Simulation summary

Ca<sub>3</sub>Ti<sub>2</sub>SnO<sub>9</sub> (space group Pm, monoclinic), in the Pb<sub>3</sub>Ti<sub>2</sub>SnO<sub>9</sub> lattice / DFT-PBE / effective mass of electrons 1.05 m_0
PdNi3Si4 (space group Pm) / DFT (LDA) / lattice parameter along the a axis 5.207 Å / cell length b 3.349 Å / c lattice constant 5.646 Å / calculated density 6.659 g/cm³ / nearest-neighbor distance averaged over all atoms 2.282 Å / angle between the a and c axes of the conventional cell 90.29 °
HfTaAlC (space group P6<sub>3</sub>mc, hexagonal) / DFT-PBE / mean atomic volume 15.4 Å3/atom
HZO (HfZrO<sub>4</sub>) (space group P2<sub>1</sub>/c, monoclinic) / DFT-PBEsol / smallest separation between any zirconium atom and another atom 2.093 Å
NbZrO4 (space group P4/mmm), +1.2% uniaxial strain along [110] / DFT-PBEsol / calculated VBM–CBM gap 0.00 eV
B2AsSb (space group P-4m2), +2% biaxial strain in the (001) plane, other dimensions held / DFT-PBE / nearest-neighbor distance averaged over all atoms 2.187 Å / distance from antimony to the closest atom in its first coordination shell 2.269 Å / maximum first-shell Sb–neighbour separation r<sub>max</sub> 2.269 Å
KNaTa<sub>2</sub>S<sub>6</sub> (space group P4/mmm, tetragonal), under an applied pressure of 4 GPa / DFT-PBEsol (remark: doubtful) / near-Fermi-level density of states (DOS, window half-width ≈ 0.2 eV) 0.295 states/eV per atom
Ta<sub>4</sub>NbN<sub>5</sub> (space group P-6m2, hexagonal) / DFT-PBEsol / near-Fermi-level density of states (DOS, window half-width ≈ 0.2 eV) 0.040 states/eV per atom
SiIn (space group Fm-3m) / DFT-PBE / mean atomic volume 22.4 Å3/atom
La5In3 (space group P63/mcm) / PET-OMAD-S (machine-learned potential) (remark: doubtful: it relaxed to a cell whose proportions differ from the given one's by over 8%; without LO-TO splitting) / maximum zone-center phonon frequency (no LO-TO splitting) 116 cm⁻¹
ZrCu<sub>3</sub>O<sub>4</sub> (space group P2/m, monoclinic), under an applied pressure of 1.5 GPa / DFT-PBEsol / near-Fermi-level density of states (DOS, window half-width ≈ 0.2 eV) 0.455 states/eV per atom / spin polarization near E<sub>F</sub> -57.13 % / maximum local spin moment 0.471 μB
Co<sub>4</sub>Ge<sub>7</sub>Si (space group C2, monoclinic) / PET-OMat-S (machine-learned potential) / Hill shear modulus 59.51 GPa / E<sub>Hill</sub> 154.9 GPa / Poisson's ratio (Hill) 0.301 / aggregate compressional wave velocity V<sub>P</sub> 5.306 km/s / speed of sound (shear waves, polycrystal) 2.830 km/s / elastic-constant Debye temperature T<sub>D</sub> 387.1 K
CdZrH<sub>6</sub> (space group R-3m, rhombohedral) / LAK / near-Fermi-level density of states (DOS, window half-width ≈ 0.2 eV) 0.052 states/eV per atom
ReSTe (space group P-6m2, hexagonal) / TPSS / near-Fermi-level density of states (DOS, window half-width ≈ 0.2 eV) 0.859 states/eV per atom
Ga3PAs2 (space group P3m1) / DFT-PBE / lattice parameter along the a axis 4.008 Å / c lattice constant 9.821 Å / calculated density 4.740 g/cm³ / nearest-neighbor distance averaged over all atoms 2.435 Å
MgCdZnO<sub>3</sub> (space group P3m1, trigonal) / DFT-PBE (remark: without LO-TO splitting) / maximum zone-center phonon frequency (no LO-TO splitting) 507 cm⁻¹
A-type scandium oxide / DFT-PBE / lowest zone-centre optic mode frequency (negative when imaginary) 176.9 cm⁻¹ / average ε<sub>∞</sub> 5.153 [measured: Sc2O3 (Ia-3): electronic permittivity = 4 (square of refractive index)]
Fe3Si (space group Pm-3n) / DFT (LDA) / spin polarization near E<sub>F</sub> 4.42 % / maximum local spin moment 1.986 μB [measured: Fe3Si (Fm-3m): ordered moment = 1.2 μB (for Fe)]
HgCd2S2Se (space group Imm2) / PW91 / mean atomic volume 27.9 Å3/atom
RuCoTi2Si8 (space group P2/m, #10) / PET-OMat-S (machine-learned potential) (remark: without LO-TO splitting) / maximum zone-center phonon frequency (no LO-TO splitting) 417 cm⁻¹
MgZnSe2 (space group Cm), +2.4% uniaxial strain along [001], other dimensions held / GLLB-SC / calculated VBM–CBM gap 3.18 eV
MnFe<sub>3</sub> (space group P4/mmm, tetragonal), +3% equibiaxial strain in (100), other strain components zero / optB88-vdW / near-Fermi-level density of states (DOS, window half-width ≈ 0.2 eV) 1.028 states/eV per atom / mean Fermi velocity ⟨v<sub>F</sub>⟩ 2.551 10⁵ m/s / spin polarization near E<sub>F</sub> 39.75 % / maximum local spin moment 2.339 μB
CaHfTa<sub>2</sub>O<sub>8</sub> (space group P2, monoclinic), -2.4% uniaxial deformation along [001] / DFT-PBE (remark: doubtful) / harmonic mean of the directional hole effective masses 2.443 m_0
Sr2BrI3 (space group P3m1) / BLYP+D3 / effective mass of electrons 0.69 m_0
NiCo<sub>5</sub>Pd<sub>2</sub> (space group P3m1, trigonal), ε<sub>biax</sub> = +1.5% in the (0001) plane / DFT (LDA) / ε<sub>zz</sub> (z normal to the (0001) plane) -1.086 %
SnSiGe<sub>2</sub> (space group Cm, monoclinic), ε<sub>biax</sub> = -1% in the (001) plane / DFT-r2SCAN / mean atomic volume 24.4 Å3/atom
Ga<sub>2</sub>AlP<sub>3</sub> (space group P-3m1, trigonal), in the In<sub>2</sub>AlP<sub>3</sub> lattice / DFT (LDA) / calculated VBM–CBM gap 0.00 eV
MgBNi3 (space group Pm-3m), on the lattice of MgCNi3 / revTPSS / near-Fermi-level density of states (DOS, window half-width ≈ 0.2 eV) 0.724 states/eV per atom / maximum local spin moment 0.000 μB
TiNbO<sub>4</sub> (space group Pmn2<sub>1</sub>, orthorhombic) / PET-OMat-S (machine-learned potential) / mean atomic volume 11.5 Å3/atom
LaScO3 (space group I4/mcm) / DFT-PBE / enthalpy of formation -3.46 eV per atom
MgLa<sub>2</sub>Ni<sub>2</sub> (space group P4/mbm, tetragonal), ε<sub>biax</sub> = -1% in the (001) plane / PET-OMAD-S (machine-learned potential) / mean atomic volume 21.3 Å3/atom
PbCuHfO4 (space group I4mm), on the lattice of BaCuHfO4 / AM05 / near-Fermi-level density of states (DOS, window half-width ≈ 0.2 eV) 0.122 states/eV per atom